Calculated properties

TaNbPt2Se6Te2 (P3m1), 2 + 2 superlattice by rVV10 → D(E) averaged from about 0.4 eV below to about 0.4 eV above E$_{F}$ 0.402 states/eV per atom
ordered AgBr$_{0.5}$I$_{0.5}$, nanosheet, 2L, θ = 180°, I atop Ag by r²SCAN+D3(BJ) → a-axis lattice constant 4.387 Å, average distance from each atom to its closest neighbor 2.774 Å, out-of-plane distance between the outermost atoms 11.15 Å, vertical separation of the two layer centers 7.094 Å
ordered Sr$_{0.5}$Ca$_{0.5}$F$_{2}$ (No. 123), 1/1 SL by HSE06 → volume per atom 15.0 Å³/atom
Zn$_{6}$PtNi (No. 123), 1/1 SL by PBEsol → D(E) averaged from about 0.4 eV below to about 0.4 eV above E$_{F}$ 0.271 states/eV per atom
InCuPdZr (No. 131) by MACE-MPA-0 (machine-learned potential) → volume per atom 17.6 Å³/atom
BaSrO4 (P-1), 2 + 2 superlattice by r2SCAN → electron effective mass m* 0.92 m_e
Mo$_{2}$CrTiC$_{2}$N$_{2}$ (No. 164), 2/2 SL by PET-OMat-S (machine-learned potential) → second-order elastic constant C$_{44}$ 200.3 GPa, Poisson's ratio from the Hill-averaged bulk and shear moduli 0.240, longitudinal sound velocity v$_{l}$ (polycrystalline) 8.902 km/s, polycrystalline transverse sound velocity 5.204 km/s, Θ$_{D}$ (elastic) 806.4 K
Mg$_{2}$SiAl$_{2}$ (No. 10) by HSE06 → bulk modulus K 65 GPa
GaAlMgSe$_{4}$ (No. 16), 1/1 SL by PET-OMAD-S (machine-learned potential) → polycrystalline shear modulus in the Voigt-Reuss-Hill approximation 20.46 GPa, Hill Young's modulus E$_{H}$ 52.50 GPa, highest Gamma-point phonon wavenumber of the calculated cell 374.7 1/cm, Poisson's ratio from the Hill-averaged bulk and shear moduli 0.283, longitudinal sound velocity v$_{l}$ (polycrystalline) 4.022 km/s, polycrystalline transverse sound velocity 2.212 km/s
ordered RhAl$_{0.5}$In$_{0.5}$ (No. 166), 4/4 SL by r2SCAN → calculated E$_{g}$ 0.00 eV
Pd4Al3Ga3 (P2/c), 2 + 2 superlattice by PET-OMat-S (machine-learned potential) → polycrystalline shear modulus in the Voigt-Reuss-Hill approximation 44.77 GPa, Hill Young's modulus E$_{H}$ 118.4 GPa, Poisson's ratio from the Hill-averaged bulk and shear moduli 0.323, longitudinal sound velocity v$_{l}$ (polycrystalline) 4.887 km/s, polycrystalline transverse sound velocity 2.501 km/s, Θ$_{D}$ (elastic) 326.9 K
indium monosulfide (No. 225) by LDA → calculated E$_{g}$ 0.00 eV [experiment: InS (orthorhombic, Pnnm): band gap = 2.11 eV (single crystal, 10 K, optical absorption)]
InBiP$_{2}$ (No. 160) by PET-OMAD-S (machine-learned potential) → formation energy 0.11 eV atom⁻¹
LiSeAsS (No. 6) by LDA → volume per atom 19.0 Å³/atom
ZrTiPt2Si4 (C2/m), 2 + 2 superlattice by vdW-DF2 → D(E) averaged from about 0.4 eV below to about 0.4 eV above E$_{F}$ 0.318 states/eV per atom
InCo$_{2}$S$_{2}$ (No. 139) by PBEsol → volume per atom 16.5 Å³/atom